Task: estimate the r2SCAN+D4 result for v(Bi)^{0} in rhombohedral BiSbTe3 [R3m, #160] (35-atom supercell, referenced to the pure elements) (remark: doubtful: it includes the strain energy of another functional's geometry).
Answer: energy of formation 1.88 eV

Q: What does GGA-PBEsol give for trigonal Sn5SiGe6 [P31m, #157]?
A: The V/N is 27.1 Å³ per atom.

Task: estimate the r2SCAN+D3(BJ) result for monoclinic ordered W0.75Mo0.25STe [Pm, #6].
Answer: volumetric mass density 8.199 g/cm^3, mean nearest-neighbour distance 2.513 Å, a 5.785 Å, b 3.343 Å, unit-cell parameter c 13.47 Å and conventional-cell β 90.02 °

Task: estimate the HSE result for a 2D sheet of rhombohedral GeSb2Se4 [R3m, #160] (number of layers: 1).
Answer: computed VBM–CBM gap 0.45 eV

Task: estimate the vdW-DF-cx result for diamond cubic Si.
Answer: V/N 20.7 Å³ per atom
Measurements on it find a volume of 20.02 Å³/atom (diffraction).

Task: estimate the PBEsol+D3 result for Pb(Ga) in tetragonal SrLaGaO4 [I4mm, #107] (1/5 substitution) (remark: doubtful: it includes the strain energy of another functional's geometry).
Answer: ΔE_sub 5.47 eV

Q: What does PBE0@PBE give for the alpha-quartz SiO2 (0001) surface (7.4-Å-thick slab)?
A: The computed VBM–CBM gap is 6.18 eV.
Experimentally, bulk SiO2 (quartz, P3121) has a band gap of 9.0 eV (approximate).

Task: estimate the r2SCAN+D3(BJ)-ATM result for Nb2Se3 [P21/m].
Answer: formation energy per atom -1.01 eV per atom

Task: estimate the PBE+D3(BJ) result for a 2D sheet of monoclinic ordered W0.5Mo0.5SSe [Pm, #6] (number of layers: 1).
Answer: mean nearest-neighbour distance 2.448 Å, separation of the outermost nuclei along the surface normal 3.255 Å, a 3.220 Å and b 5.578 Å

Q: What does PET-OMat-S (machine-learned potential) give for Si(Ti)^{0} (site 2 of 2) in orthorhombic ordered Zr0.25Ti0.75Si2 [C222, #21] (24-atom supercell, referenced to the pure elements)?
A: The energy of formation is 4.10 eV.

Task: estimate the HSE result for Sb substituting for S (site 1 of 5) in HfSn2S5Se [P3m1] (5% Sb) (remark: doubtful).
Answer: net magnetic moment of the simulation cell (spin only) 0.000 μ_B and maximum site-projected spin moment 0.000 μ_B

Task: estimate the LDA result for rhombohedral Mg2CuAg3 [R-3m, #166].
Answer: volumetric mass density 7.155 g/cm^3, mean nearest-neighbour distance 2.691 Å, a 5.356 Å, unit-cell parameter c 12.21 Å, average distance between Cu and its 6 nearest neighbours 2.556 Å and average distance between Ag and its 6 nearest neighbours 2.637 Å

Task: estimate the r²SCAN result for C(i)^{0} in tetragonal KCuH3 [I4/mcm, #140] (30 atoms/cell).
Answer: computed largest eigenvalue gap in the neighborhood of the Fermi level 0.557 eV and computed energy gap between occupied and unoccupied states 0.367 eV

Task: estimate the SevenNet-0+D3(BJ) (machine-learned potential) result for the (110) surface of LaOF [F-43m] (8.2 Å film).
Answer: surface energy γ 0.85 J/m2

Task: estimate the SevenNet-0+D3(BJ) (machine-learned potential) result for monoclinic ordered Cs0.5Rb0.5GaS2 [C2, #5].
Answer: formation energy per atom -1.15 eV per atom

Task: estimate the GGA-PBEsol result for a neutral N vacancy (site 3 of 4) in InAl3N4 [P3m1] (32-atom cell).
Answer: mean outward NN displacement Δr around the defect 0.000 Å and displacement d_max of the most displaced host atom 0.070 Å